First-principles data

Compound; Symmetry; Functional; Remark; Formation energy per atom [eV/atom]; experimental value
orthorhombic titanium niobium silicide Ti₂NbSi₆; C222, no. 21; rev-vdW-DF2; doubtful: it includes the strain energy of another functional's geometry; -0.50; -
Pd2Au8InSn; P-1; PET-OMat-S (machine-learned potential); -; -0.16; -
orthorhombic Cs₄Mg₂Pb₂As₃P; Fmm2, no. 42; DFT (PBEsol); -; -0.40; -
YCuSTe; P21/c; r2SCAN+SOC; -; -1.36; -
ScMo2Al3In; Fmm2; hybrid DFT (HSE06); -; -0.28; -
rhombohedral Ca-Cu-Zn-Al compound CaCuZnAl; R3m, no. 160; r2SCAN+D3(BJ); doubtful: it includes the strain energy of another functional's geometry; -0.25; -
orthorhombic barium lutetium nickel oxide BaLu₂NiO₅; Immm, no. 71; hybrid DFT (HSE06); -; -2.99; -
orthorhombic Hf-Ru-Ni-Zn compound HfRuNiZn; Pmmm, no. 47; DFT (LDA); doubtful: it includes the strain energy of another functional's geometry; -0.46; -
rhombohedral Nb-Ru compound Nb₄Ru; R3̄m, no. 166; PET-OMAD-S (machine-learned potential); -; -0.15; -
ZrNbFe2As2; Pmn21; DFT (r2SCAN); -; -0.51; -
TlAlMo2O8; P-3m1; DFT (PBEsol); -; -2.11; -
elpasolite Cs₂NaLaCl₆; Fm3̄m, no. 225; PBEsol+D3(BJ); -; -2.45; formation enthalpy -2391 kJ/mol (ideal cryolite (elpasolite), cubic, single crystal, 298 K, solution calorimetry with thermochemical cycle)